How well do first-principles methods describe Sc6WO12 (R-3)?

Lattice constant a. Calculations give 9.269 Å with r2SCAN and 9.235 Å with HSE06. Measurements give 9.21 Å, 9.321 Å (diffraction) and 9.326 Å (diffraction).